1. Cu4Zr3Ge2 (P-62m): DFT (PBEsol) a 6.364 Å, c 3.977 Å, mass density 8.011 g/cc, avg. NN distance rNN 2.523 Å
2. TiSrN2 (P4/nmm), P = 5 GPa: DFT (PBEsol) a 3.821 Å, c 7.529 Å, mass density 4.940 g/cc, avg. NN distance rNN 2.043 Å, minimum distance from N to its nearest neighbors 1.814 Å, d_max from N to its first coordination shell 2.018 Å; vs experiment: TiSrN2 (P4/nmm) at ambient pressure: a = 3.88, c = 7.699 Å (powder X-ray diffraction)
3. Zr3TiO8 (I-42m), -0.75% biaxial strain in the (001) plane: DFT (PBE) a 5.032 Å, c 10.61 Å, mass density 5.555 g/cc, avg. NN distance rNN 1.981 Å, minimum distance from Ti to its nearest neighbors 1.855 Å, d_max from Ti to its first coordination shell 1.855 Å
4. La2YLuO6 (P3m1): DFT (PBEsol) a 3.755 Å, c 11.76 Å, mass density 7.373 g/cc, avg. NN distance rNN 2.281 Å, minimum distance from Lu to its nearest neighbors 2.118 Å, d_max from Lu to its first coordination shell 2.200 Å
5. Mg2AsTe2 (P6_3/mmc), P = 6 GPa: DFT (PBEsol) a 3.799 Å, c 17.80 Å, mass density 5.653 g/cc, avg. NN distance rNN 2.739 Å, minimum distance from As to its nearest neighbors 2.647 Å, d_max from As to its first coordination shell 2.647 Å
6. Zn3CdSe2Te2 (Pm), (001) biaxial strain, ε = -1.2%: r2SCAN meta-GGA a 5.892 Å, unit-cell edge length b 4.176 Å, c 8.631 Å, mass density 5.643 g/cc, avg. NN distance rNN 2.527 Å, minimum distance from Te to its nearest neighbors 2.608 Å
7. BaSrZr2O6 (P4/mmm): r2SCAN meta-GGA a 4.178 Å, c 8.356 Å, mass density 5.731 g/cc, avg. NN distance rNN 2.253 Å
8. PdPtTi2Si4 (Pm), P = 5 GPa: r2SCAN meta-GGA a 4.693 Å, unit-cell edge length b 3.737 Å, c 6.511 Å, mass density 7.410 g/cc, avg. NN distance rNN 2.414 Å, minimum distance from Pd to its nearest neighbors 2.406 Å